Formula, Symmetry, Case, observed, Method, Remark, Result
Ag₂CoGeSe₄, Pmn2₁, "spiral order, spins rotating in 90° steps", -, r2SCAN, -, computed band gap 0.46 eV
PtPdGeSi, Pm, -, -, r2SCAN, -, shortest distance from Pt to its first shell of neighbours 2.400 Å; longest distance from Pt to its first shell of neighbours 3.079 Å
PbSe, I4/mmm, -, PbSe (Fm-3m): volume = 28.71 Å³/atom (diffraction), rev-vdW-DF2, -, volume 31.2 Å³ per atom
Bi₄Se₃Te₃, R3m, "+2.4% [112̄0] uniaxial strain, lateral dimensions fixed", -, BEEF-vdW, -, computed band gap 0.42 eV
CsUZrTe₅ (cesium uranium zirconium telluride), Pmma, strained +0.75% in shear between [001] and [010], -, HISS, -, computed band gap 0.00 eV
Ge2SeTe, Pmn21, -, -, MACE-MPA-0 (machine-learned potential), doubtful: it includes the strain energy of another functional's geometry, energy of formation -0.13 eV per atom
Nb-Ag compound NbAg₂, P6/mmm, -, -, LDA, -, computed band gap 0.00 eV
potassium orthomolybdate (K₂MoO₄), Fd3̄m, -, -, PBEsol, -, computed smallest direct gap 4.634 eV